DFT results

compound  symmetry  case  observed  theory  volume [Å³/atom]
AgPtCu2  P2/c  (4,4) superlattice  -  r2SCAN  14
Ga2AsP  Pca21  (2,2) superlattice  -  r2SCAN+rVV10  21
Zr8TeSe2S  P2/m  (2,2) superlattice  -  HSE06  22
CoPdSi2  P21/m  (1,1) superlattice  -  HSE12  13
cubic barium plumbate  Pm-3m  -  BaPbO3 (C2/m): volume 15.47 Å³/atom (diffraction)  r2SCAN  16
K2Au4AsP  I-4  (1,1) superlattice  -  PET-OMat-S (machine-learned potential)  33
FrKAu2Te2  P-3m1  -  -  PBEsol  34
HfNiCuAl  P-3m1  -  -  r2SCAN+rVV10  14
Cu2ScAlO4  R-3m  (1,1) superlattice  -  rigid-ion Morse (force field)  11
CaAu2Sn2  C2/m  -  -  r2SCAN+D3(BJ)  24
FeNiZn4CdAg  Pmmm  (1,1) superlattice  -  PBEsol  14
Nb4Cr2IrRh  P4/mmm  (1,1) superlattice  -  PBEsol  15